We ran DFT (LDA) on vacancy-ordered double perovskite dipotassium hexabromoplatinate [Fm$\bar{3}$m, #225] (remark: without LO-TO splitting) and found that its highest-frequency Γ mode without LO–TO splitting is 248 cm^-1. When K2PtBr6 (Fm-3m) is measured, the highest zone-centre phonon is 251 cm⁻¹ (cubic, powder, infrared and INS).